Simulation summary

At the HSE06 level, Si$_{39}$C$_{41}$ [Pm, #6] shows a calculated energy gap of 3.0 eV.

At the r2SCANh level, Sr16Ca7AlNbW7O48 [P1] shows a calculated energy gap of 4.2 eV.

When LaAlO3 (R-3c) is measured, the band gap is 5.6 eV (single crystal, optical measurement). At the HSE06 level, LaAlO3 [Imma] shows a calculated energy gap of 5.1 eV.

At the r²SCAN level, NaScTi$_{6}$N$_{8}$ [Fm$\bar{3}$m, #225] shows a calculated energy gap of 0.0 eV.